DFT results

When triclinic Au4B4TeSSe6 in P1 is calculated with GGA-PBEsol, the heat of formation is 0.03 eV/atom.
When tetragonal europium hydride chloride in P4/nmm (-0.5% uniaxial strain along [110]) is calculated with r²SCAN, the maximum local spin moment is 6.802 μB, the strain energy is 0.110 meV per atom and the uniaxial normal stress (compression negative) is -0.380 GPa.
We ran DD-RSH-CAM on rhombohedral TaLaMg2O6 in R-3 (at 10 GPa) and found that its theoretical energy band gap is 7.19 eV.
When tetragonal tungstia in P-42_1m (+1.5% shear strain between [110] and [001]) is calculated with r²SCAN, the electron band mass is 0.37 m0. Experimentally, unstrained WO3 (P21/c) has an electron mass of 0.9 m_e (298 K, approximate value).
We ran HSE on orthorhombic Co2WHf3Ge3 in Amm2 and found that its heat of formation is -0.46 eV/atom.
When tetragonal Zr2Al2TeSe in P4mm (+2% biaxial strain in the (110) plane) is calculated with GGA-PBEsol, the average volume per atom is 21.6 Å³/atom.
When orthorhombic AlGa2InSb4 in Fmm2 is calculated with r²SCAN, the density is 5.224 g cm⁻³ and the mean nearest-neighbor separation is 2.688 angstrom.
When tetragonal PbCuAu2Te4 in I-42m is calculated with GGA-PBEsol, the average volume per atom is 30.4 Å³/atom.
When tetragonal NbCs2Br2I4 in I4/mmm is calculated with r²SCAN, the unit-cell edge length a is 8.227 angstrom, the c-axis lattice parameter is 11.09 angstrom, the density is 4.540 g cm⁻³ and the mean nearest-neighbor separation is 3.000 angstrom.
We ran rVV10 on monoclinic C6I2N4Se2 in P2_1/c (at 6 GPa) and found that its average volume per atom is 14.4 Å³/atom.
When tetragonal W3Si2 in P4/mbm (+1% biaxial strain in the (001) plane) is calculated with r2SCAN-L, the mean density of states in a window of roughly ±0.2 eV centred on EF is 0.511 states/eV per atom.
When orthorhombic FeRhCaAsP in Imm2 is calculated with PET-OMat-S (machine-learned potential), the wavenumber of the lowest-lying optical phonon at the Brillouin zone centre (negative if imaginary) is 130.3 cm⁻¹.
When monoclinic Pt5Pd3Cr2 in Pm (no spin) is calculated with LDA (remark: doubtful: it includes the strain energy of another functional's geometry), the energy relative to the FM-initialized state is -243.7 meV per Cr atom.
When rhombohedral NiCoGe2Si2 in R3m (+1% biaxial strain in the (0001) plane) is calculated with GGA-PBEsol, the average volume per atom is 13.9 Å³/atom.
We ran TASK on orthorhombic C3H3IO2 in Cmce and found that its theoretical lowest direct band-gap energy E_dir is 3.410 eV.
When orthorhombic Ga2Cu3Ni3 in Pmmm is calculated with GGA-PBEsol, the heat of formation is -0.26 eV/atom.
We ran WC on monoclinic NiPdCoFe in P2/m (+1% biaxial strain in the (001) plane, other dimensions held) and found that its mean density of states in a window of roughly ±0.2 eV centred on EF is 0.940 states/eV per atom, its mean Fermi speed is 3.137 10⁵ m/s, its DOS spin polarization near EF is -68.67 %, its maximum local spin moment is 2.924 μB, its strain energy is 3.946 meV per atom and its mean in-plane stress σ∥ (positive = tensile) is 5.081 GPa.
We ran r2SCAN+rVV10 on alpha-tungsten(VI) chloride (at 4.5 GPa) and found that its theoretical lowest direct band-gap energy E_dir is 1.476 eV.
When orthorhombic Al12W2NbTi in Pmmm (+0.5% uniaxial strain along [100]) is calculated with GGA-PBEsol, the average volume per atom is 15.2 Å³/atom.
When monoclinic Sn2PbMgSe4 in P2/m (+1.8% shear strain between [100] and [010]) is calculated with HSE, the theoretical energy band gap is 0.16 eV.
When Li3In in I4/mmm is calculated with PET-OMat-S (machine-learned potential), the average volume per atom is 18.2 Å³/atom.
When double perovskite RuLa2LiO6 (+2% uniaxial strain along [100], other dimensions held) is calculated with GGA-PBEsol, the maximum local spin moment is 1.874 μB, the strain energy is 2.565 meV per atom and the uniaxial normal stress (compression negative) is 3.829 GPa. In the lab, unstrained RuLa2LiO6 (P21/c) shows an ordered moment of 2.2 μB (powder, for Ru, neutron diffraction).
We ran HSE on monoclinic strontium monoaluminate (-1% biaxial strain in the (010) plane) and found that its theoretical energy band gap is 6.01 eV. In the lab, unstrained SrAl2O4 (P21) shows an optical gap of 6.5 eV (onset of fundamental absorption in VUV spectra).
We ran GGA-PBEsol on PbZn3Te4 in R3m and found that its directionally averaged hole effective mass (harmonic mean) is 0.411 m0.
We ran mBJ on KIrS2 in P-3m1 and found that its theoretical lowest direct band-gap energy E_dir is 2.217 eV.
We ran GFN1-xTB (tight binding) on tetragonal CdPb4Te5 in I4/mmm (-1% biaxial strain in the (001) plane) and found that its strain energy is 4.969 meV per atom and its mean in-plane stress σ∥ (positive = tensile) is -2.751 GPa.
We ran HSE on NiAs-type SnIr in P6_3/mmc and found that its average volume per atom is 19.3 Å³/atom. In experiments on it, the volume is 19.05 Å³/atom (diffraction).
When trigonal BiSnAu in P3m1 is calculated with HSE, the mean density of states in a window of roughly ±0.2 eV centred on EF is 0.395 states/eV per atom and the mean Fermi speed is 12.59 10⁵ m/s.
We ran r²SCAN on orthorhombic In6Rh4Sc3Zr3 in Amm2 (at 4 GPa) and found that its distance from Sc to its farthest first-shell neighbor is 3.280 angstrom and its ΔV/V is -3.273 %.
We ran PET-OMat-S (machine-learned potential) on La2RuFeSi4 in Amm2 and found that its G_Hill is 68.03 GPa, its VRH Young's modulus is 167.8 GPa, its polycrystalline Poisson's ratio ν (Hill average) is 0.233, its longitudinal acoustic velocity (polycrystalline average) is 5.668 km s⁻¹, its S-wave velocity of the polycrystalline material is 3.343 km s⁻¹ and its Debye temperature from elastic constants is 415.8 K.
We ran r2SCAN+rVV10 on Ga2BN2Sb in P3m1 (on the lattice of Al2BN2Sb) and found that its mean nearest-neighbor separation is 1.916 angstrom and its average first-shell bond length around the Ga site is 1.930 angstrom.
We ran GGA-PBEsol on Pb4ZnS4Se in R3m and found that its average volume per atom is 24.1 Å³/atom.